Computed values

1. AgYTe2 (silver yttrium telluride) in R3m: vdW-DF2 lowest optical phonon frequency at Γ (imaginary shown as negative) 21.22 cm^-1
2. SrO (strontium oxide) in P6_3/mmc: DFT (PBEsol) lattice thermal conductivity (κxx + κyy + κzz)/3 at 300 K 8.058 W/m-K, lattice contribution to the thermal conductivity normal to the c axis at 300 K 7.682 W/m-K, phonon thermal conductivity along the c-axis at 300 K 8.810 W/m-K, direction-averaged lattice contribution to the thermal conductivity at 300 K with every element isotopically pure 8.082 W/m-K; vs measured: SrO (Fm-3m): thermal conductivity = 10 W/(m K) (300 K), thermal conductivity = 10 W/(m K) (ceramic, 298 K)
3. Al5P2AsSb2 in R3m: DFT (LDA) average electron effective mass 0.35 mₑ
4. Ta2W4Mo in R-3m: optPBE-vdW volume 16.7 Å³ per atom
5. CaAgMgSi2 in I-4m2: MACE-MPA-0 (machine-learned potential) volume 20.0 Å³ per atom
6. Co2NiGe2 (cobalt nickel germanide) in R3m, uniaxially strained by +0.8% along [11-20]: SevenNet-l3i5 (machine-learned potential) lowest optical phonon frequency at Γ (imaginary shown as negative) 132.1 cm^-1
7. CdSiBi2 in I-42d, uniaxially strained by +1% along [100]: DFT (LDA) volume 32.0 Å³ per atom
8. Ca3ZnO4 (calcium zinc oxide) in Cmmm, uniaxially strained by -0.8% along [001]: DFT (LDA) strain energy Es 0.405 meV atom⁻¹, uniaxial stress (tension positive) -1.321 GPa